Relaxed structures from a DFT study of W on Sb's site in Sb2Se3 (Pnma)

They can include metastable forms and reference structures, such as a clean host or a free molecule. Learned potentials proposed many of the starting structures, and made any amorphous part.

A periodic cell (Sb23Se36W, charge -1, atomic moments summing to 1.9 μB), relaxed in r2SCAN+rVV10 with forces of up to 0.14 eV/Å left:
60
Lattice="0 0 -11.609 0 -11.9659 0 -12.0115 0 0" pbc="T T T"
Sb -4.167 -8.956 -11.266
Sb -4.315 -4.93 -11.179
Sb -4.051 -0.957 -11.242
Se -10.467 -9.076 -10.98
Se -10.527 -5.038 -10.982
Se -10.513 -1.059 -10.995
Se -6.705 -9.1 -10.359
Se -6.731 -0.752 -10.366
Se -6.669 -4.971 -10.082
Sb -11.742 -11.03 -9.613
Sb -11.68 -7.053 -9.618
Sb -11.746 -3.038 -9.629
Se -3.444 -10.934 -9.401
Se -3.542 -7.01 -9.39
Se -3.559 -2.911 -9.36
Se -9.545 -11.019 -8.072
Se -9.483 -7.034 -8.09
Se -9.534 -3.021 -8.092
Sb -5.636 -10.93 -7.819
Sb -5.675 -6.954 -7.775
Sb -5.732 -2.949 -7.759
Se -0.645 -9.005 -7.305
Se -0.644 -5.024 -7.337
Se -0.67 -1.029 -7.281
Se -4.536 -4.935 -6.475
Se -4.497 -0.952 -6.451
Se -4.472 -8.937 -6.439
Sb -10.269 -9.01 -6.258
Sb -10.277 -5.04 -6.284
Sb -10.28 -1.052 -6.272
Sb -1.731 -10.976 -5.317
Sb -1.744 -7 -5.345
Sb -1.748 -2.995 -5.304
Se -7.551 -10.975 -5.194
Se -7.574 -7.006 -5.135
Se -7.574 -2.941 -5.141
Se -11.355 -6.992 -4.352
Se -11.346 -10.99 -4.317
Se -11.353 -3.051 -4.334
Sb -6.397 -8.992 -3.805
Sb -6.365 -0.977 -3.819
Sb -6.444 -4.973 -3.723
Se -2.465 -8.967 -3.53
Se -2.494 -5.012 -3.523
Se -2.48 -1.014 -3.532
Se -8.601 -4.941 -2.235
Se -8.445 -9.132 -2.08
Sb -0.255 -8.928 -1.953
Sb -0.294 -5.014 -1.952
Se -8.421 -0.777 -2.05
Sb -0.28 -1.013 -1.9
Se -5.285 -10.959 -1.501
Se -5.381 -6.933 -1.509
Se -5.374 -2.97 -1.498
Se -1.493 -10.949 -0.639
Se -1.54 -6.992 -0.615
Se -1.58 -2.932 -0.6
W -7.482 -10.933 -0.416
Sb -7.769 -6.998 -0.422
Sb -7.759 -2.877 -0.391

A periodic cell (Sb23Se36W, charge -3), relaxed in r2SCAN+rVV10 with forces of up to 0.21 eV/Å left:
60
Lattice="0 0 -11.609 0 -11.9659 0 -12.0115 0 0" pbc="T T T"
Se -9.869 -9.364 -11.298
Sb -4.33 -9.105 -11.338
Sb -4.345 -0.998 -11.269
Se -10.011 -0.595 -11.314
Sb -4.322 -5.017 -11.167
Se -10.516 -5.124 -10.836
Se -6.829 -9.237 -10.412
Se -6.851 -0.881 -10.362
Se -6.734 -5.068 -10.16
Sb -11.748 -10.531 -9.958
Sb -11.648 -3.038 -9.741
Sb -11.975 -7.174 -9.591
Se -3.515 -11.012 -9.468
Se -3.652 -7.144 -9.449
Se -3.655 -2.976 -9.4
Se -9.676 -7.024 -8.055
Se -9.611 -10.855 -8
Se -9.525 -2.944 -7.991
Sb -5.617 -11.023 -7.729
Sb -5.728 -7.08 -7.715
Sb -5.747 -3.045 -7.675
Se -0.686 -4.878 -7.19
Se -0.715 -0.902 -7.145
Se -0.734 -8.882 -7.043
Se -4.411 -8.997 -6.465
Se -4.509 -5.052 -6.493
Se -4.399 -1.056 -6.5
Sb -10.29 -0.923 -6.283
Sb -10.259 -8.941 -6.223
Sb -10.297 -4.946 -6.234
Sb -1.749 -6.837 -5.26
Sb -1.721 -2.89 -5.276
Se -7.416 -11.082 -5.193
Sb -1.775 -10.907 -5.232
Se -7.532 -7.152 -5.124
Se -7.512 -3.004 -5.13
Se -11.348 -2.916 -4.192
Se -11.402 -10.879 -4.129
Se -11.415 -6.882 -4.132
Sb -6.264 -9.135 -3.782
Sb -6.42 -5.073 -3.808
Sb -6.227 -1.067 -3.738
Se -2.497 -8.894 -3.425
Se -2.524 -4.853 -3.378
Se -2.475 -0.947 -3.387
Se -8.619 -5.039 -2.323
Se -8.415 -9.23 -2.208
Se -8.42 -0.941 -2.209
Sb -0.203 -8.829 -2.07
Sb -0.18 -0.883 -2.007
Sb -0.316 -4.88 -1.858
Se -5.362 -7.005 -1.555
Se -5.631 -11.078 -1.457
Se -5.435 -3.094 -1.512
Se -1.418 -10.823 -0.617
Se -1.496 -6.91 -0.552
Sb -7.752 -7.052 -0.474
Sb -7.879 -3.032 -0.495
Se -1.403 -2.851 -0.46
W -8.003 -11.085 -0.321

A periodic cell (Sb23Se36W, charge -3, atomic moments summing to 1.7 μB), relaxed in r2SCAN+rVV10 with forces of up to 0.16 eV/Å left:
60
Lattice="0 0 -11.609 0 -11.9659 0 -12.0115 0 0" pbc="T T T"
Se -9.891 -9.368 -11.334
Sb -4.307 -9.105 -11.325
Sb -4.316 -0.993 -11.301
Sb -4.304 -5.018 -11.167
Se -9.909 -0.586 -11.157
Se -10.493 -5.183 -10.893
Se -6.795 -9.192 -10.391
Se -6.812 -0.859 -10.387
Se -6.72 -5.062 -10.155
Sb -11.625 -10.589 -9.864
Sb -11.829 -3.197 -9.881
Sb -11.881 -7.185 -9.605
Se -3.529 -11.012 -9.456
Se -3.608 -7.103 -9.435
Se -3.686 -2.966 -9.399
Se -9.576 -10.842 -7.952
Se -9.648 -7.047 -8.019
Se -9.554 -2.999 -7.988
Sb -5.663 -10.983 -7.759
Sb -5.733 -7.01 -7.812
Sb -5.805 -2.991 -7.735
Se -0.698 -4.925 -7.149
Se -0.708 -0.922 -7.148
Se -0.725 -8.889 -7.03
Se -4.431 -8.981 -6.512
Se -4.548 -4.999 -6.515
Se -4.425 -1.019 -6.52
Sb -10.28 -1.009 -6.291
Sb -10.271 -8.943 -6.16
Sb -10.285 -4.936 -6.226
Sb -1.773 -6.827 -5.268
Sb -1.717 -2.889 -5.285
Se -7.4 -11.064 -5.188
Sb -1.772 -10.901 -5.236
Se -7.516 -7.11 -5.141
Se -7.497 -2.971 -5.108
Se -11.353 -2.933 -4.214
Se -11.428 -10.927 -4.1
Se -11.455 -6.902 -4.107
Sb -6.248 -9.079 -3.805
Sb -6.416 -5.051 -3.761
Sb -6.197 -1.046 -3.73
Se -2.533 -8.913 -3.427
Se -2.548 -4.861 -3.384
Se -2.447 -0.957 -3.37
Se -8.419 -9.178 -2.267
Se -8.618 -5.018 -2.296
Se -8.428 -0.894 -2.232
Sb -0.28 -8.892 -2.035
Sb -0.343 -4.965 -1.879
Sb -0.187 -0.903 -1.937
Se -5.364 -6.99 -1.56
Se -5.552 -11.025 -1.469
Se -5.434 -3.068 -1.534
Se -1.424 -10.889 -0.558
Sb -7.771 -7.042 -0.495
Se -1.531 -6.947 -0.54
Sb -7.882 -2.929 -0.463
W -7.943 -11.018 -0.412
Se -1.479 -2.959 -0.441

A periodic cell (Sb23Se36W, charge -2, atomic moments summing to 1.3 μB), relaxed in r2SCAN+rVV10 with forces of up to 0.19 eV/Å left:
60
Lattice="0 0 -11.609 0 -11.9659 0 -12.0115 0 0" pbc="T T T"
Sb -3.91 -8.97 -11.203
Sb -4.313 -4.896 -11.178
Sb -3.953 -0.889 -11.219
Se -10.515 -9.075 -11.039
Se -10.547 -5.065 -10.995
Se -10.559 -1.081 -11.01
Se -6.755 -0.697 -10.354
Se -6.754 -9.089 -10.348
Se -6.668 -4.934 -10.101
Sb -11.773 -11.044 -9.638
Sb -11.731 -7.077 -9.62
Sb -11.755 -3.06 -9.618
Se -3.433 -10.905 -9.361
Se -3.494 -6.95 -9.367
Se -3.555 -2.89 -9.353
Se -9.563 -11.027 -8.119
Se -9.511 -7.067 -8.13
Se -9.522 -3.049 -8.13
Sb -5.733 -10.876 -7.84
Sb -5.669 -6.926 -7.794
Sb -5.737 -2.904 -7.744
Se -0.635 -5.057 -7.379
Se -0.663 -9.033 -7.318
Se -0.668 -1.04 -7.34
Se -4.496 -8.911 -6.471
Se -4.541 -4.903 -6.484
Se -4.526 -0.897 -6.477
Sb -10.277 -9.047 -6.287
Sb -10.277 -5.068 -6.295
Sb -10.28 -1.092 -6.305
Sb -1.744 -3.03 -5.357
Sb -1.73 -10.995 -5.309
Sb -1.743 -7.018 -5.337
Se -7.575 -10.93 -5.206
Se -7.561 -6.975 -5.129
Se -7.574 -2.883 -5.137
Se -11.334 -7.01 -4.397
Se -11.334 -3.067 -4.423
Se -11.336 -11.025 -4.342
Sb -6.412 -8.958 -3.799
Sb -6.397 -0.938 -3.814
Sb -6.415 -4.957 -3.656
Se -2.458 -1.065 -3.558
Se -2.46 -8.983 -3.55
Se -2.469 -5.011 -3.548
Se -8.598 -4.892 -2.232
Se -8.435 -9.112 -2.059
Se -8.426 -0.705 -2.027
Sb -0.237 -8.927 -1.903
Sb -0.271 -4.99 -1.901
Sb -0.263 -1.074 -1.907
Se -5.391 -6.887 -1.551
Se -5.378 -2.917 -1.513
Se -5.263 -10.898 -1.412
Se -1.514 -10.95 -0.656
Se -1.571 -6.991 -0.641
Se -1.602 -2.967 -0.611
W -7.448 -10.873 -0.358
Sb -7.737 -6.982 -0.4
Sb -7.748 -2.812 -0.394

A periodic cell (Sb23Se36W, charge -2, atomic moments summing to 2.4 μB), relaxed in r2SCAN+rVV10 with forces of up to 0.13 eV/Å left:
60
Lattice="0 0 -11.609 0 -11.9659 0 -12.0115 0 0" pbc="T T T"
Sb -4.185 -8.893 -11.267
Sb -4.32 -4.871 -11.197
Sb -4.002 -0.892 -11.243
Se -10.461 -9.111 -11.008
Se -10.54 -5.07 -10.995
Se -10.527 -1.101 -11.018
Se -6.754 -0.695 -10.355
Se -6.743 -9.039 -10.344
Se -6.685 -4.92 -10.091
Sb -11.786 -11.074 -9.644
Sb -11.708 -7.09 -9.638
Sb -11.795 -3.067 -9.649
Se -3.451 -10.879 -9.414
Se -3.535 -6.955 -9.393
Se -3.564 -2.866 -9.367
Se -9.567 -11.057 -8.104
Se -9.488 -7.081 -8.112
Se -9.545 -3.053 -8.119
Sb -5.67 -10.886 -7.842
Sb -5.682 -6.911 -7.783
Sb -5.752 -2.898 -7.769
Se -0.644 -5.06 -7.365
Se -0.666 -9.04 -7.309
Se -0.684 -1.059 -7.285
Se -4.482 -8.9 -6.451
Se -4.544 -4.883 -6.49
Se -4.507 -0.892 -6.471
Sb -10.283 -9.051 -6.273
Sb -10.274 -5.09 -6.316
Sb -10.285 -1.1 -6.305
Sb -1.735 -11.004 -5.297
Sb -1.743 -7.031 -5.346
Sb -1.743 -3.028 -5.29
Se -7.551 -10.927 -5.199
Se -7.564 -6.956 -5.154
Se -7.57 -2.892 -5.14
Se -11.343 -7.025 -4.377
Se -11.345 -11.015 -4.306
Se -11.343 -3.087 -4.341
Sb -6.375 -8.942 -3.824
Sb -6.362 -0.924 -3.818
Sb -6.431 -4.926 -3.711
Se -2.46 -8.975 -3.526
Se -2.492 -5.038 -3.51
Se -2.474 -1.049 -3.522
Se -8.604 -4.891 -2.236
Se -8.424 -9.085 -2.086
Se -8.431 -0.726 -2.05
Sb -0.218 -8.951 -1.942
Sb -0.272 -5.048 -1.935
Sb -0.239 -1.051 -1.902
Se -5.298 -10.906 -1.511
Se -5.376 -6.882 -1.529
Se -5.367 -2.931 -1.515
Se -1.498 -10.994 -0.642
Se -1.543 -7.033 -0.609
Se -1.568 -2.967 -0.594
W -7.491 -10.887 -0.407
Sb -7.786 -6.946 -0.431
Sb -7.761 -2.819 -0.384

A periodic cell (Sb23Se36W, atomic moments summing to 2.5 μB), relaxed in r2SCAN+rVV10 with forces of up to 0.13 eV/Å left:
60
Lattice="0 0 -11.609 0 -11.9659 0 -12.0115 0 0" pbc="T T T"
Sb -4.188 -8.898 -11.257
Sb -4.306 -4.881 -11.165
Sb -4.196 -0.878 -11.246
Se -10.422 -9.14 -10.982
Se -10.493 -5.091 -10.973
Se -10.489 -1.116 -10.953
Se -6.692 -9.055 -10.356
Se -6.712 -0.732 -10.362
Se -6.664 -4.922 -10.081
Sb -11.681 -11.075 -9.625
Sb -11.636 -7.107 -9.634
Sb -11.706 -3.104 -9.616
Se -3.474 -10.894 -9.398
Se -3.528 -6.964 -9.384
Se -3.565 -2.86 -9.365
Se -9.484 -7.069 -8.053
Se -9.524 -3.075 -8.057
Se -9.522 -11.054 -8.033
Sb -5.638 -10.877 -7.79
Sb -5.67 -6.907 -7.785
Sb -5.707 -2.911 -7.756
Se -0.65 -9.04 -7.273
Se -0.652 -5.077 -7.305
Se -0.663 -1.066 -7.281
Se -4.53 -4.899 -6.468
Se -4.466 -8.887 -6.433
Se -4.489 -0.903 -6.437
Sb -10.281 -5.081 -6.26
Sb -10.273 -9.068 -6.24
Sb -10.283 -1.104 -6.246
Sb -1.739 -11.021 -5.341
Sb -1.743 -7.044 -5.341
Sb -1.75 -3.041 -5.346
Se -7.544 -10.923 -5.184
Se -7.566 -6.961 -5.145
Se -7.585 -2.905 -5.14
Se -11.364 -11.038 -4.3
Se -11.373 -7.033 -4.301
Se -11.374 -3.079 -4.321
Sb -6.374 -8.939 -3.817
Sb -6.441 -4.936 -3.756
Sb -6.376 -0.934 -3.815
Se -2.484 -9.026 -3.533
Se -2.532 -5.038 -3.541
Se -2.486 -1.056 -3.541
Se -8.599 -4.913 -2.252
Se -8.431 -9.074 -2.095
Se -8.431 -0.73 -2.052
Sb -0.289 -9 -1.999
Sb -0.361 -5.017 -1.975
Sb -0.307 -1.042 -1.966
Se -5.288 -10.905 -1.534
Se -5.37 -6.885 -1.509
Se -5.385 -2.938 -1.501
Se -1.476 -10.994 -0.634
Se -1.515 -7.027 -0.622
Se -1.548 -3.006 -0.618
W -7.494 -10.866 -0.441
Sb -7.752 -6.935 -0.438
Sb -7.766 -2.87 -0.431

A periodic cell (Sb23Se36W, charge +2, atomic moments summing to 0.8 μB), relaxed in r2SCAN+rVV10 with forces of up to 0.20 eV/Å left:
60
Lattice="0 0 -11.609 0 -11.9659 0 -12.0115 0 0" pbc="T T T"
Sb -4.307 -4.959 -11.219
Sb -4.133 -8.884 -11.086
Sb -4.144 -1.046 -11.054
Se -10.442 -9.017 -10.974
Se -10.489 -5.032 -11.008
Se -10.472 -1.054 -10.969
Se -6.722 -9.215 -10.434
Se -6.728 -0.738 -10.41
Se -6.667 -4.993 -10.09
Sb -11.669 -10.998 -9.663
Sb -11.659 -7.026 -9.659
Sb -11.693 -3.029 -9.662
Se -3.47 -10.963 -9.286
Se -3.535 -7.036 -9.301
Se -3.562 -2.925 -9.279
Se -9.532 -10.985 -8.032
Se -9.522 -6.989 -8.038
Se -9.549 -3.013 -8.043
Sb -5.717 -10.944 -7.81
Sb -5.77 -6.952 -7.75
Sb -5.808 -3.001 -7.746
Se -0.679 -8.963 -7.278
Se -0.679 -4.989 -7.261
Se -0.685 -1.007 -7.281
Se -4.529 -4.963 -6.527
Se -4.535 -8.953 -6.395
Se -4.57 -0.972 -6.399
Sb -10.314 -8.996 -6.253
Sb -10.305 -5.001 -6.25
Sb -10.319 -1.017 -6.253
Sb -1.746 -6.967 -5.352
Sb -1.75 -2.979 -5.358
Sb -1.744 -10.957 -5.339
Se -7.597 -10.986 -5.214
Se -7.552 -6.999 -5.122
Se -7.572 -3.005 -5.146
Se -11.385 -10.972 -4.289
Se -11.409 -6.962 -4.26
Se -11.403 -3.014 -4.277
Sb -6.282 -9.004 -4.017
Sb -6.296 -0.995 -4.027
Sb -6.36 -4.984 -3.694
Se -2.593 -4.972 -3.552
Se -2.49 -8.962 -3.537
Se -2.501 -0.989 -3.541
Se -8.551 -4.974 -2.241
Se -8.288 -9.258 -2.028
Sb -0.332 -8.943 -1.974
Sb -0.445 -4.964 -1.998
Sb -0.344 -0.978 -1.963
Se -8.313 -0.718 -2
Se -5.044 -10.975 -1.817
Se -5.312 -6.938 -1.458
Se -5.337 -3.026 -1.461
W -7.037 -10.969 -0.702
Se -1.499 -10.933 -0.592
Se -1.569 -6.984 -0.59
Se -1.585 -2.919 -0.588
Sb -7.727 -7.009 -0.435
Sb -7.747 -2.958 -0.434

A periodic cell (Sb23Se36W, charge +2, atomic moments summing to 0.8 μB), relaxed in r2SCAN+rVV10 with forces of up to 0.12 eV/Å left:
60
Lattice="0 0 -11.609 0 -11.9659 0 -12.0115 0 0" pbc="T T T"
Sb -4.271 -4.741 -11.206
Sb -4.208 -8.689 -11.112
Sb -4.056 -0.774 -11.149
Se -10.378 -9.276 -11.003
Se -10.456 -5.24 -11.005
Se -10.476 -1.267 -10.943
Se -6.793 -9.004 -10.38
Se -6.667 -0.56 -10.433
Se -6.694 -4.774 -10.163
Sb -11.569 -7.246 -9.651
Sb -11.639 -11.199 -9.637
Sb -11.659 -3.239 -9.606
Se -3.484 -10.788 -9.31
Se -3.568 -6.818 -9.339
Se -3.58 -2.754 -9.303
Se -9.499 -11.179 -8.007
Se -9.457 -7.187 -8.014
Se -9.505 -3.21 -8.024
Sb -5.713 -10.771 -7.762
Sb -5.774 -2.816 -7.755
Sb -5.769 -6.806 -7.691
Se -0.648 -9.153 -7.276
Se -0.644 -5.199 -7.273
Se -0.66 -1.205 -7.3
Se -4.529 -4.788 -6.498
Se -4.491 -8.789 -6.446
Se -4.586 -0.792 -6.346
Sb -10.29 -9.204 -6.224
Sb -10.276 -5.218 -6.233
Sb -10.301 -1.221 -6.244
Sb -1.706 -7.174 -5.354
Sb -1.711 -11.142 -5.329
Sb -1.724 -3.177 -5.342
Se -7.55 -10.756 -5.18
Se -7.507 -6.824 -5.102
Se -7.573 -2.806 -5.097
Se -11.348 -11.163 -4.276
Se -11.366 -7.157 -4.253
Se -11.382 -3.204 -4.259
Sb -6.258 -8.8 -3.853
Sb -6.336 -0.793 -3.933
Sb -6.318 -4.794 -3.709
Se -2.561 -5.163 -3.552
Se -2.481 -9.153 -3.539
Se -2.493 -1.16 -3.536
Se -8.515 -4.786 -2.214
Se -8.322 -8.999 -2.1
Sb -0.317 -9.118 -1.983
Sb -0.424 -5.141 -1.983
Sb -0.338 -1.161 -1.952
Se -8.417 -0.497 -1.968
Se -5.167 -10.834 -1.596
Se -5.301 -6.762 -1.483
Se -5.298 -2.81 -1.522
Se -1.475 -11.115 -0.581
W -7.274 -10.743 -0.571
Se -1.545 -7.182 -0.569
Se -1.56 -3.121 -0.582
Sb -7.723 -6.742 -0.461
Sb -7.658 -2.727 -0.404

A periodic cell (Sb23Se36W, charge +1, atomic moments summing to 1.7 μB), relaxed in r2SCAN+rVV10 with forces of up to 0.14 eV/Å left:
60
Lattice="0 0 -11.609 0 -11.9659 0 -12.0115 0 0" pbc="T T T"
Sb -4.166 -8.875 -11.206
Sb -4.298 -4.866 -11.187
Sb -4.194 -0.857 -11.223
Se -10.427 -9.151 -10.977
Se -10.487 -5.103 -10.972
Se -10.508 -1.121 -10.945
Se -6.729 -9.057 -10.381
Se -6.748 -0.664 -10.372
Se -6.708 -4.912 -10.153
Sb -11.691 -11.076 -9.619
Sb -11.625 -7.115 -9.629
Sb -11.702 -3.103 -9.61
Se -3.506 -10.869 -9.359
Se -3.56 -6.94 -9.357
Se -3.614 -2.854 -9.362
Se -9.541 -11.053 -8.013
Se -9.492 -7.069 -8.023
Se -9.537 -3.075 -8.032
Sb -5.69 -10.866 -7.755
Sb -5.714 -6.902 -7.753
Sb -5.758 -2.884 -7.732
Se -0.668 -9.032 -7.259
Se -0.665 -5.074 -7.284
Se -0.678 -1.071 -7.273
Se -4.541 -4.874 -6.478
Se -4.496 -8.885 -6.421
Se -4.518 -0.882 -6.432
Sb -10.299 -9.073 -6.222
Sb -10.296 -5.08 -6.243
Sb -10.307 -1.096 -6.23
Sb -1.75 -11.008 -5.33
Sb -1.748 -7.029 -5.333
Sb -1.753 -3.036 -5.335
Se -7.562 -10.9 -5.168
Se -7.564 -6.931 -5.095
Se -7.585 -2.88 -5.098
Se -11.386 -11.036 -4.276
Se -11.395 -7.033 -4.268
Se -11.392 -3.07 -4.289
Sb -6.337 -8.927 -3.815
Sb -6.361 -0.898 -3.811
Sb -6.386 -4.912 -3.746
Se -2.501 -9.022 -3.524
Se -2.555 -5.033 -3.53
Se -2.517 -1.045 -3.53
Se -8.558 -4.867 -2.211
Se -8.43 -9.112 -2.089
Sb -0.328 -9 -1.978
Sb -0.398 -5.013 -1.964
Sb -0.352 -1.037 -1.955
Se -8.44 -0.66 -2.023
Se -5.281 -10.866 -1.535
Se -5.35 -6.873 -1.52
Se -5.354 -2.908 -1.49
Se -1.512 -10.992 -0.603
Se -1.536 -7.026 -0.59
Se -1.577 -2.999 -0.59
W -7.457 -10.816 -0.465
Sb -7.725 -6.864 -0.445
Sb -7.735 -2.838 -0.423

A periodic cell (Sb23Se36W, atomic moments summing to 2.5 μB), relaxed in r2SCAN+rVV10 with forces of up to 0.17 eV/Å left:
60
Lattice="0 0 -11.609 0 -11.9659 0 -12.0115 0 0" pbc="T T T"
Sb -4.258 -9.143 -11.291
Sb -4.23 -1.127 -11.251
Sb -4.336 -5.126 -11.186
Se -10.511 -8.888 -10.988
Se -10.497 -4.925 -10.992
Se -10.391 -0.814 -11.036
Se -6.784 -9.321 -10.382
Se -6.727 -0.982 -10.355
Se -6.706 -5.14 -10.124
Sb -11.677 -10.889 -9.657
Sb -11.718 -6.892 -9.638
Sb -11.6 -2.884 -9.632
Se -3.497 -11.084 -9.432
Se -3.586 -7.194 -9.421
Se -3.565 -3.084 -9.401
Se -9.529 -10.856 -8.056
Se -9.532 -6.892 -8.089
Se -9.461 -2.871 -8.074
Sb -5.656 -11.078 -7.817
Sb -5.707 -7.116 -7.789
Sb -5.71 -3.101 -7.764
Se -0.636 -4.831 -7.377
Se -0.669 -8.856 -7.306
Se -0.651 -0.892 -7.308
Se -4.528 -5.109 -6.501
Se -4.48 -1.094 -6.475
Se -4.494 -9.085 -6.445
Sb -10.286 -8.85 -6.271
Sb -10.281 -4.874 -6.293
Sb -10.28 -0.868 -6.247
Sb -1.731 -10.836 -5.393
Sb -1.756 -6.861 -5.362
Sb -1.747 -2.845 -5.367
Se -7.543 -11.137 -5.21
Se -7.562 -3.1 -5.169
Se -7.595 -7.182 -5.129
Se -11.381 -6.84 -4.352
Se -11.364 -10.86 -4.335
Se -11.372 -2.9 -4.336
Sb -6.399 -9.162 -3.793
Sb -6.443 -5.142 -3.775
Sb -6.361 -1.128 -3.826
Se -2.49 -8.849 -3.581
Se -2.535 -4.862 -3.565
Se -2.489 -0.877 -3.574
Se -8.608 -5.122 -2.276
Se -8.497 -9.367 -2.087
Se -8.456 -0.988 -2.126
Sb -0.318 -8.823 -1.98
Sb -0.366 -4.846 -1.998
Sb -0.304 -0.863 -2.019
Se -5.341 -11.121 -1.549
Se -5.418 -7.106 -1.534
Se -5.395 -3.164 -1.523
Se -1.512 -10.819 -0.674
Se -1.561 -6.845 -0.652
Se -1.515 -2.817 -0.64
W -7.54 -11.178 -0.462
Sb -7.783 -3.145 -0.469
Sb -7.798 -7.221 -0.45

A periodic cell (Sb23Se36W, charge -1, atomic moments summing to 1.9 μB), relaxed in r2SCAN+rVV10 with forces of up to 0.15 eV/Å left:
60
Lattice="0 0 -11.609 0 -11.9659 0 -12.0115 0 0" pbc="T T T"
Se -10.025 -9.902 -11.446
Sb -4.221 -8.705 -11.302
Sb -4.26 -0.644 -11.332
Sb -4.292 -4.67 -11.182
Se -10.467 -5.288 -10.958
Se -10.493 -1.439 -10.943
Se -6.775 -0.528 -10.395
Se -6.686 -8.85 -10.342
Se -6.661 -4.74 -10.091
Sb -11.498 -11.245 -9.769
Sb -11.754 -3.36 -9.677
Sb -11.628 -7.3 -9.644
Se -3.486 -10.73 -9.453
Se -3.506 -6.787 -9.426
Se -3.582 -2.662 -9.409
Se -9.453 -11.192 -7.999
Se -9.512 -7.199 -8.018
Se -9.572 -3.253 -8.019
Sb -5.662 -6.735 -7.857
Sb -5.625 -10.708 -7.831
Sb -5.707 -2.735 -7.8
Se -0.692 -1.188 -7.26
Se -0.675 -9.169 -7.223
Se -0.695 -5.205 -7.194
Se -4.442 -8.714 -6.5
Se -4.531 -4.72 -6.51
Se -4.474 -0.733 -6.468
Sb -10.306 -1.267 -6.253
Sb -10.28 -9.224 -6.234
Sb -10.294 -5.226 -6.206
Sb -1.74 -3.235 -5.364
Sb -1.735 -11.222 -5.34
Sb -1.73 -7.225 -5.345
Se -7.487 -10.742 -5.164
Se -7.506 -6.793 -5.189
Se -7.573 -2.725 -5.142
Se -11.359 -11.18 -4.257
Se -11.383 -3.176 -4.262
Se -11.376 -7.185 -4.232
Sb -6.274 -8.766 -3.83
Sb -6.424 -4.765 -3.811
Sb -6.356 -0.756 -3.764
Se -2.519 -9.179 -3.526
Se -2.547 -5.161 -3.523
Se -2.5 -1.188 -3.508
Se -8.585 -4.755 -2.286
Se -8.388 -8.815 -2.209
Sb -0.312 -9.163 -2.08
Se -8.446 -0.561 -2.069
Sb -0.362 -5.167 -2.008
Sb -0.314 -1.164 -1.986
Se -5.338 -10.715 -1.575
Se -5.332 -6.688 -1.541
Se -5.356 -2.769 -1.535
Se -1.448 -11.116 -0.573
Se -1.459 -7.173 -0.616
Se -1.521 -3.16 -0.596
Sb -7.734 -6.733 -0.506
Sb -7.745 -2.67 -0.455
W -7.639 -10.621 -0.416

A periodic cell (Sb23Se36W, charge -2, atomic moments summing to 2.4 μB), relaxed in r2SCAN+rVV10 with forces of up to 0.21 eV/Å left:
60
Lattice="0 0 -11.609 0 -11.9659 0 -12.0115 0 0" pbc="T T T"
Se -9.919 -9.759 -11.538
Sb -4.213 -8.764 -11.312
Sb -4.278 -0.715 -11.329
Sb -4.346 -4.708 -11.203
Se -10.484 -1.404 -10.971
Se -10.546 -5.387 -10.853
Se -6.7 -8.924 -10.402
Se -6.803 -0.558 -10.417
Se -6.718 -4.786 -10.116
Sb -11.622 -10.581 -9.781
Sb -11.733 -3.296 -9.736
Se -3.49 -10.766 -9.454
Sb -11.948 -7.398 -9.417
Se -3.554 -6.814 -9.434
Se -3.642 -2.693 -9.41
Se -9.565 -10.975 -7.977
Se -9.672 -7.201 -8.008
Se -9.589 -3.136 -7.999
Sb -5.642 -10.734 -7.824
Sb -5.69 -6.755 -7.833
Sb -5.748 -2.753 -7.755
Se -0.755 -1.082 -7.17
Se -0.759 -5.083 -7.11
Se -0.73 -9.065 -7
Se -4.422 -8.734 -6.526
Se -4.526 -4.74 -6.509
Se -4.472 -0.762 -6.466
Sb -10.35 -1.128 -6.278
Sb -10.358 -5.102 -6.197
Sb -10.278 -9.113 -6.123
Sb -1.779 -11.169 -5.173
Se -7.441 -10.772 -5.185
Sb -1.784 -7.085 -5.209
Se -7.515 -6.837 -5.19
Sb -1.752 -3.086 -5.233
Se -7.578 -2.744 -5.127
Se -11.354 -3.096 -4.223
Se -11.386 -11.116 -4.142
Se -11.413 -7.035 -4.131
Sb -6.21 -8.787 -3.873
Sb -6.455 -4.791 -3.769
Sb -6.318 -0.8 -3.767
Se -2.502 -9.079 -3.415
Se -2.529 -5.043 -3.373
Se -2.465 -1.118 -3.353
Se -8.325 -8.87 -2.275
Se -8.634 -4.789 -2.275
Se -8.474 -0.592 -2.126
Sb -0.222 -9.1 -2.034
Sb -0.315 -5.105 -1.864
Sb -0.191 -1.112 -1.761
Se -5.299 -10.758 -1.595
Se -5.355 -6.714 -1.542
Se -5.393 -2.81 -1.545
Se -1.434 -10.981 -0.528
W -7.595 -10.712 -0.508
Se -1.45 -7.134 -0.545
Sb -7.765 -6.812 -0.494
Se -1.538 -3.081 -0.5
Sb -7.848 -2.687 -0.448
